Calculated properties

Zr8Si2C7 [P-3m1], (01-16) surface by r2SCAN → surface energy per unit area 1.55 J m-2
TaMn6RuAs2 [P4mm] by r2SCAN (remark: the magnetic order is undecided) → max. atomic moment 3.82 μ_B, saturation magnetization 0.04 T, absolute spin polarisation at the Fermi level 9 %, energy gain of the FM state over the most stable alternative spin configuration -195 meV per magnetic atom
Hg₂OCl [P2/c] by r²SCAN+rVV10 → average volume per atom 21.3 Å³ per atom; vs measured: Hg2OCl (C2/c): volume = 20.13 Å³/atom (diffraction)
CaCu5-type Cu₅Y by r2SCAN → formation energy from the elements -0.19 eV/atom
Y2Sc2SnSiO [C2/m] by r2SCAN → bulk modulus B0 92 GPa
SrMgB2O5 [P21/c], (010) surface by r2SCAN → surface energy per unit area 0.48 J m-2
In₃Au₇Pd₈ [Cmmm], (100) surface plane by r²SCAN+rVV10 → surface energy per unit area 1.54 J m-2
SnBe₂SiSbAs₃ [P222₁] by r²SCAN+rVV10 → formation energy from the elements -0.16 eV/atom